First-principles data

Ca2YAu2AgIn3 (space group Amm2) / DFT-LDA (remark: doubtful) / electronic density of states near the Fermi level (within about 0.2 eV) 0.557 states/eV per atom
half-Heusler SnPtSc (110) surface, film thickness 11.2 Å / DFT (PBEsol) / surface formation energy 1.36 J/m2
SnRh$_{2}$Y (space group I4/mmm, no. 139) / DFT (PBEsol) (remark: without LO-TO splitting) / maximum zone-center phonon frequency (no LO-TO splitting) 213 cm^-1
Bi$_{3}$AsS$_{3}$ (010) surface (space group P2$_{1}$/m, no. 11), film thickness 6.2 Å / r²SCAN+D3(BJ) / electron affinity χ 4.65 eV
CuGa2AsTe2 (space group I-4m2), (100) surface, 4.2 Å film / r²SCAN+rVV10+SOC (remark: doubtful: it includes the strain energy of another functional's geometry) / surface formation energy 0.53 J/m2
PdCoCaGe$_{2}$ (100) surface (space group I-4m2, no. 119), film thickness 6.1 Å / TASK (remark: doubtful) / largest atomic spin magnetic moment 1.346 Bohr magnetons
ordered FeGa$_{0.5}$Al$_{0.5}$ (space group Pm-3m, no. 221), copper dopant on a gallium site (CuGa) (site 1 of 2), 1/8 substitution / DFT (PBEsol) / substitutional energy 0.94 eV
BSi$_{2}$P (110) surface (space group I-42d, no. 122), film thickness 8.8 Å / HSE06 hybrid DFT (remark: doubtful: the run may have ended in a false, metastable or unconverged electronic or spin state) / workfunction 4.79 eV
WSi$_{2}$C$_{3}$ (space group P3m1, no. 156), tin dopant on a carbon site (SnC) (next to 1 Si and 3 W), 16.7% Sn substitution / sX-LDA / electronic density of states near the Fermi level (within about 0.4 eV) 0.281 states/eV per atom
Ni$_{5}$Fe$_{4}$ (100) surface (space group I4/mmm, no. 139), film thickness 3.8 Å / HSE06 hybrid DFT / electronic density of states near the Fermi level (within about 0.2 eV) 0.192 states/eV per atom / spin polarization near the Fermi level 35.31 % / largest atomic spin magnetic moment 3.350 Bohr magnetons
lanthanum monosilicide (space group Cmcm, no. 63) / MACE-MPA-0 (machine-learned potential) / atomic volume 25.3 A^3/atom [measured: LaSi (Pnma): volume = 25.16 Å³/atom (diffraction)]
Y6As2Sb3Bi (space group P-1), Ge substituting for Sb (site 2 of 2), 1 in 12 / DFT (PBEsol) / electronic density of states near the Fermi level (within about 0.4 eV) 0.201 states/eV per atom
RhScGe (space group Pnma, no. 62) / r2SCAN meta-GGA / lattice parameter a 6.545 angstrom / b-axis length 4.128 angstrom / c 7.389 angstrom / ρ$_{calc}$ 7.335 g/cc / average nearest-neighbor distance ⟨d$_{NN}$⟩ 2.601 angstrom / smallest interatomic separation 2.476 angstrom [measured: a = 6.511 Å (Guinier powder X-ray diffraction, on the paper's own axes)]
NiSc (110) surface (space group Pm-3m, no. 221), film thickness 13.3 Å / TM (remark: doubtful: it includes the strain energy of another functional's geometry) / surface formation energy 1.66 J/m2
Si$_{7}$CGe$_{6}$ (space group R3, no. 146), boron dopant on a silicon site (BSi) (site 2 of 3), 1/14 substitution / r2SCAN meta-GGA / lattice parameter a 9.906 angstrom / c 9.238 angstrom / d$_{avg}$ (doped site to nearest atom) 1.702 angstrom / relative change in volume per atom -2.847 %
ordered Cd$_{0.8}$Zn$_{0.2}$S$_{0.2}$Te$_{0.8}$ (100) surface (space group Imm2, no. 44), film thickness 6.7 Å / vdW-DF3-opt1 (remark: doubtful: the cells may differ in a second way, such as a distortion that only some of them made, so their differences needn't come from the stated change) / ionization potential 5.29 eV
tin ditelluride (space group P6$_{3}$mc, no. 186), bismuth dopant on a tin site (BiSn), 1/8 substitution / r²SCAN+D3(BJ) / lattice parameter a 4.187 angstrom / c 12.57 angstrom / average of the 6 shortest interatomic distances from the doping site 3.081 angstrom / relative change in volume per atom 0.171 %
Sn$_{2}$CuSr (space group Cmcm, no. 63) / DFT (PBEsol) / electronic density of states near the Fermi level (within about 0.2 eV) 0.337 states/eV per atom
Sc$_{4}$CaSe$_{5}$ (space group C2/m, no. 12), neutral vacancy on the selenium sublattice (VSe) (next to 6 Sc), 30 atoms per supercell / HSE06 hybrid DFT / electronic density of states near the Fermi level (within about 0.4 eV) 0.430 states/eV per atom
ZrCu$_{4}$S$_{4}$ (space group I-42m, no. 121) / HSE06 hybrid DFT / lattice parameter a 5.595 angstrom / c 10.83 angstrom / ρ$_{calc}$ 4.641 g/cc / average nearest-neighbor distance ⟨d$_{NN}$⟩ 2.359 angstrom / smallest interatomic separation 2.337 angstrom
Ba$_{2}$HgAsBi (100) surface (space group Cmc2$_{1}$, no. 36), film thickness 9.5 Å / DFT (PBEsol) / electron affinity χ 3.10 eV
CdK$_{2}$SbH (100) surface (space group P2$_{1}$/m, no. 11), film thickness 7.1 Å / HSE06 hybrid DFT / electron affinity χ 0.97 eV
Au$_{2}$MnMg (110) surface (space group Fm-3m, no. 225), film thickness 4.5 Å / r2SCAN meta-GGA / electronic density of states near the Fermi level (within about 0.2 eV) 0.491 states/eV per atom / spin polarization near the Fermi level -23.73 %
CoNi2Au3Sn6 (space group C2/m) / r²SCAN+rVV10 / electronic density of states near the Fermi level (within about 0.4 eV) 0.455 states/eV per atom